Simulation summary

- CaGa2P2 (space group P63/mmc), +0.8% biaxial strain in the (0001) plane: DFT (PBE) strain normal to the (0001) plane -0.400 %
- Li8HfO6 (space group R-3), +3.6% biaxial strain in the (0001) plane: DFT (PBE) calculated band gap 5.21 eV
- Be12Pt (space group I4/mmm), +1.5% uniaxial strain along [001]: CHGNet 0.3.0 (machine-learned potential) (remark: without LO-TO splitting) highest zone-center phonon frequency 647 cm⁻¹
- Cr4S3OBr4, sheet, +0.5% biaxial strain in its plane: HSE03 (remark: doubtful: the step to a band edge, which was taken from another method's bands, may not hold here) calculated band gap 1.77 eV
- Cd2TeSe (space group P4mm): PBE+rVV10L volume 27.6 Å³ per atom
- GeSi3C3Sn (space group R3m), +1% uniaxial strain along [1-100]: optB88-vdW density of states within about 0.2 eV of the Fermi level 0.128 states/eV per atom
- PbHfSb2S2 (space group P4mm): r2SCAN meta-GGA density 7.808 g/cm³, mean distance to the nearest neighbour 2.703 Å, lattice constant a 4.052 Å, lattice constant c 8.981 Å, mean distance from the Pb site to its 5 nearest neighbours 2.923 Å
- MgGaInO4 (space group Imma): MACE-MPA-0+D3(BJ) (machine-learned potential) formation energy -2.21 eV per atom
- Li2ZrSeO6 (space group R3): r2SCAN meta-GGA calculated band gap 2.77 eV
- L12 PtFe3 (space group Pm-3m): SevenNet-l3i5 (machine-learned potential) volume 13.1 Å³ per atom [experiment: volume 14.49 Å³/atom (diffraction)]
- hexagonal-diamond Ge (space group P63/mmc), +3.6% biaxial strain in the (10-10) plane: DFT (PBE) energy relative to the unstrained cell 26.14 meV/atom, mean in-plane stress, positive in tension 4.455 GPa
- ScInN2 (space group R-3m), +3.6% biaxial strain in the (0001) plane, other dimensions held: DFT (PBE) energy relative to the unstrained cell 41.32 meV/atom, mean in-plane stress, positive in tension 13.59 GPa
- TaMoSSe3 (space group P3m1): PBE+D3(BJ) volume 19.9 Å³ per atom
- RuGe2 (space group Cmce), -1% biaxial strain in the (001) plane: r2SCAN meta-GGA density of states within about 0.4 eV of the Fermi level 0.553 states/eV per atom, energy relative to the unstrained cell 1.691 meV/atom, mean in-plane stress, positive in tension -1.314 GPa
- Al2InGaSe6 (space group R3): HSE06@PBE calculated band gap 1.13 eV
- BaPSe3 (space group P21/c), +0.8% uniaxial strain along [001]: DFT (PBE) hole mass (harmonic mean over directions) 1.116 m_e, energy relative to the unstrained cell 0.187 meV/atom, uniaxial stress, positive in tension 0.263 GPa
- Mn2FeNi (space group P4/mmm), -2.25% biaxial strain in the (100) plane: rSCAN calculated band gap 0.00 eV
- AuGaS2 (space group P3m1), on the lattice of InGaS2: r2SCAN+D3(BJ) density of states within about 0.2 eV of the Fermi level 0.544 states/eV per atom
- Sc4Ga3BN8 (space group Pm), at 3 GPa: PET-OMat-S (machine-learned potential) volume 12.1 Å³ per atom
- Fe5Co3 (space group Im-3m), -3% biaxial strain in the (111) plane: DFT (PBEsol) volume 10.6 Å³ per atom
- Hf2ZrTiN4 (space group Cm), -3% biaxial strain in the (010) plane: DFT (PBEsol) density of states within about 0.2 eV of the Fermi level 0.345 states/eV per atom, mean in-plane stress, positive in tension -18.02 GPa
- V2Cl (space group C222): r2SCAN meta-GGA calculated band gap 0.00 eV
- Ti2WN3 (space group P-3m1): WC density of states within about 0.2 eV of the Fermi level 0.468 states/eV per atom
- HfS2, 2D form, +0.75% uniaxial strain in its plane, at right angles to a shortest lattice vector: DFT (PBEsol) electron affinity 5.20 eV
- Ga5P3As2 (space group Cm): GFN1-xTB (tight binding) bulk modulus 64 GPa
- trigonal Se (space group P3221), -4.5% uniaxial strain along [1-100]: PBE+D3(BJ) lowest optical phonon at the zone centre (negative if imaginary) 127.4 cm⁻¹
- AgCuIn (space group P3m1), on the lattice of NiCuIn: DFT (PBE) mean distance to the nearest neighbour 2.579 Å, mean distance from the Ag site to its 11 nearest neighbours 2.777 Å
- NbW3S8 (space group Pmm2), at 8 GPa: GFN1-xTB (tight binding) density of states within about 0.4 eV of the Fermi level 0.296 states/eV per atom
- Ga2AlP3 (space group P3m1): SevenNet-0 (machine-learned potential) elastic constant C44 25.61 GPa, Poisson's ratio (Hill average) 0.331, Vickers hardness (empirical estimate) 4.310 GPa, longitudinal speed of sound in a polycrystal 5.730 km/s, transverse speed of sound in a polycrystal 2.881 km/s, elastic Debye temperature 349.4 K
- GeBiInTe4, 2D form, -1.2% uniaxial strain along a shortest lattice vector: SevenNet-0 (machine-learned potential) (remark: doubtful: the cells may differ in a second way, such as a distortion that only some of them made, so their differences needn't come from the stated change) energy relative to the unstrained cell -1.611 meV/atom, uniaxial stress, positive in tension 0.123 N/m
- Sc3C2Cl (space group P-3m1): PET-OMAD-S (machine-learned potential) (remark: without LO-TO splitting) highest zone-center phonon frequency 601 cm⁻¹
- ZnSiN2 (space group R-3m), +3.6% shear strain between [0001] and [11-20]: DFT (PBEsol) hole mass (harmonic mean over directions) 0.654 m_e, energy relative to the unstrained cell 2.242 meV/atom, shear stress 2.303 GPa